* Zn2V3O8 (P63mc): G0W0@HSE06 minimum spin-conserving direct band gap (HSE06+G0W0) 2.56 eV, splitting between majority- and minority-spin conduction band edges in HSE06-based G0W0 0.35 eV, bandgap from single-shot GW on top of HSE06 2.54 eV, exchange splitting of the valence band maximum from G0W0 on top of HSE06 1.42 eV
* SrMnF5 (C2/c): G0W0@HSE06 minimum spin-conserving direct band gap (HSE06+G0W0) 6.68 eV, splitting between majority- and minority-spin conduction band edges in HSE06-based G0W0 0.00 eV, bandgap from single-shot GW on top of HSE06 6.57 eV, exchange splitting of the valence band maximum from G0W0 on top of HSE06 0.00 eV
* Ba3Fe2O6 (I4/mmm, #139): G0W0@HSE06 minimum spin-conserving direct band gap (HSE06+G0W0) 3.73 eV, splitting between majority- and minority-spin conduction band edges in HSE06-based G0W0 0.00 eV, bandgap from single-shot GW on top of HSE06 3.49 eV, exchange splitting of the valence band maximum from G0W0 on top of HSE06 0.00 eV
* ZnMnTi2O6 (R3, #146): G0W0@HSE06 minimum spin-conserving direct band gap (HSE06+G0W0) 4.11 eV, splitting between majority- and minority-spin conduction band edges in HSE06-based G0W0 0.00 eV, bandgap from single-shot GW on top of HSE06 4.11 eV, exchange splitting of the valence band maximum from G0W0 on top of HSE06 0.00 eV
* NiSiO3 (C2/c, #15): G0W0@HSE06 minimum spin-conserving direct band gap (HSE06+G0W0) 6.69 eV, splitting between majority- and minority-spin conduction band edges in HSE06-based G0W0 0.00 eV, bandgap from single-shot GW on top of HSE06 6.68 eV, exchange splitting of the valence band maximum from G0W0 on top of HSE06 0.00 eV
* CaVSi2O6 (C2/c, #15): G0W0@HSE06 minimum spin-conserving direct band gap (HSE06+G0W0) 4.48 eV, splitting between majority- and minority-spin conduction band edges in HSE06-based G0W0 0.00 eV, bandgap from single-shot GW on top of HSE06 4.47 eV, exchange splitting of the valence band maximum from G0W0 on top of HSE06 0.00 eV
* Ba3V2O7 (I4/mmm, #139): G0W0@HSE06 minimum spin-conserving direct band gap (HSE06+G0W0) 2.51 eV, splitting between majority- and minority-spin conduction band edges in HSE06-based G0W0 0.00 eV, bandgap from single-shot GW on top of HSE06 2.40 eV, exchange splitting of the valence band maximum from G0W0 on top of HSE06 0.00 eV
* spinel MnFe2O4 (Fd-3m, #227): G0W0@HSE06 minimum spin-conserving direct band gap (HSE06+G0W0) 2.36 eV, splitting between majority- and minority-spin conduction band edges in HSE06-based G0W0 2.07 eV, bandgap from single-shot GW on top of HSE06 2.36 eV, exchange splitting of the valence band maximum from G0W0 on top of HSE06 1.06 eV; vs observed: MnFe2O4 (Fd-3m): band gap = 1.5 eV (nanostructure, 6 nm, diffuse reflectance)
* Cr2SiO4 (Fddd): G0W0@HSE06 minimum spin-conserving direct band gap (HSE06+G0W0) 4.84 eV, splitting between majority- and minority-spin conduction band edges in HSE06-based G0W0 0.00 eV, bandgap from single-shot GW on top of HSE06 4.80 eV, exchange splitting of the valence band maximum from G0W0 on top of HSE06 0.00 eV
* CrVO4-type VPO4 (Cmcm): G0W0@HSE06 minimum spin-conserving direct band gap (HSE06+G0W0) 4.29 eV, splitting between majority- and minority-spin conduction band edges in HSE06-based G0W0 0.00 eV, bandgap from single-shot GW on top of HSE06 4.29 eV, exchange splitting of the valence band maximum from G0W0 on top of HSE06 0.00 eV
* Ti2VO4 (Fdd2, #43): G0W0@HSE06 minimum spin-conserving direct band gap (HSE06+G0W0) 1.69 eV, splitting between majority- and minority-spin conduction band edges in HSE06-based G0W0 0.55 eV, bandgap from single-shot GW on top of HSE06 1.44 eV, exchange splitting of the valence band maximum from G0W0 on top of HSE06 0.21 eV
* Mg3FeO4 (C2/m, #12): G0W0@HSE06 minimum spin-conserving direct band gap (HSE06+G0W0) 4.01 eV, splitting between majority- and minority-spin conduction band edges in HSE06-based G0W0 0.00 eV, bandgap from single-shot GW on top of HSE06 3.81 eV, exchange splitting of the valence band maximum from G0W0 on top of HSE06 0.00 eV
* CoO2 (C2/m, #12): G0W0@HSE06 minimum spin-conserving direct band gap (HSE06+G0W0) 2.00 eV, splitting between majority- and minority-spin conduction band edges in HSE06-based G0W0 0.00 eV, bandgap from single-shot GW on top of HSE06 2.00 eV, exchange splitting of the valence band maximum from G0W0 on top of HSE06 0.00 eV
* MgFe2Cr3O8 (R3m): G0W0@HSE06 minimum spin-conserving direct band gap (HSE06+G0W0) 2.50 eV, splitting between majority- and minority-spin conduction band edges in HSE06-based G0W0 0.00 eV, bandgap from single-shot GW on top of HSE06 2.49 eV, exchange splitting of the valence band maximum from G0W0 on top of HSE06 0.00 eV
* Cu3InO6 (Cmmm, #65): G0W0@HSE06 minimum spin-conserving direct band gap (HSE06+G0W0) 2.24 eV, splitting between majority- and minority-spin conduction band edges in HSE06-based G0W0 0.00 eV, bandgap from single-shot GW on top of HSE06 2.20 eV, exchange splitting of the valence band maximum from G0W0 on top of HSE06 0.00 eV
* Mn5O8 (C2/m): G0W0@HSE06 minimum spin-conserving direct band gap (HSE06+G0W0) 2.83 eV, splitting between majority- and minority-spin conduction band edges in HSE06-based G0W0 0.00 eV, bandgap from single-shot GW on top of HSE06 2.83 eV, exchange splitting of the valence band maximum from G0W0 on top of HSE06 0.00 eV
* NaFeTi3O8 (Cm, #8): G0W0@HSE06 minimum spin-conserving direct band gap (HSE06+G0W0) 4.55 eV, splitting between majority- and minority-spin conduction band edges in HSE06-based G0W0 0.00 eV, bandgap from single-shot GW on top of HSE06 4.47 eV, exchange splitting of the valence band maximum from G0W0 on top of HSE06 0.00 eV
* Ti3VO8 (C222): G0W0@HSE06 minimum spin-conserving direct band gap (HSE06+G0W0) 2.94 eV, splitting between majority- and minority-spin conduction band edges in HSE06-based G0W0 0.16 eV, bandgap from single-shot GW on top of HSE06 2.58 eV, exchange splitting of the valence band maximum from G0W0 on top of HSE06 1.46 eV